[HSE06] trigonal MoWSe3Te [P3m1], biaxially strained by +2% in the (0001) plane: calculated band gap = 0.3 eV
[PBE+D3] GeSi4C5 [P3m1], +1% biaxial strain in the (0001) plane: calculated band gap = 1.5 eV
[LDA] HgZnS2 [P-3m1]: calculated band gap = 0.4 eV
[PBE] tetragonal Zn2MgCdSe4 [P-42m]: calculated band gap = 1.2 eV
[HSE06@PBE] tetragonal KHF2 [I4/mcm], ε = +1.5% along [100], all other strain components zero: calculated band gap = 9.8 eV
[r²SCAN+D3(BJ)] InGa3S4 [P3m1]: calculated band gap = 1.7 eV
[PBEsol] orthorhombic MnInSr2O5F [Pmmm] (remark: not the ground state): calculated band gap = 0.0 eV
[optB88-vdW] rhombohedral FeTiCl6 [R3]: calculated band gap = 0.0 eV
[PBE] monoclinic AlB5P6 [Cm]: calculated band gap = 0.2 eV
[PBE+D3(BJ)] tetragonal ordered AlAs0.4Sb0.6 [I-4m2], biaxially strained by +0.5% in the (001) plane: calculated band gap = 0.9 eV
[HSE06] monoclinic AsSbSeTe2 [Cm] (remark: doubtful: the step to a band edge, which was taken from another method's bands, may not hold here): calculated band gap = 0.5 eV
[HSE06] trigonal GaIn5N6 [P3m1]: calculated band gap = 0.9 eV
[HSE06@PBE] monoclinic MgSiO3 [Cm]: calculated band gap = 3.4 eV; vs observed: MgSiO3 (enstatite, Pbca): band gap = 8.8 eV (300 K, normal-incidence specular reflectance)
[PBE] orthorhombic CoBaSO [Cmcm], biaxially strained by -2% in the (100) plane: calculated band gap = 0.0 eV; vs observed: unstrained CoBaSO (Cmcm): band gap = 1.3 eV (single crystal, 295 K, optical conductivity from reflectance)
[HSE06@PBE] rhombohedral ordered In1.5Al0.5O3 [R3]: calculated band gap = 3.1 eV
[PBEsol] tetragonal TiHfBa2O6 [P4/mmm] (remark: doubtful: the cells may differ in a second way, such as a distortion that only some of them made, so their differences needn't come from the stated change): calculated band gap = 2.4 eV; vs observed: BaHf0.5Ti0.5O3 (alloy, amorphous): optical gap = 4.6 eV (film, spectroscopic ellipsometry)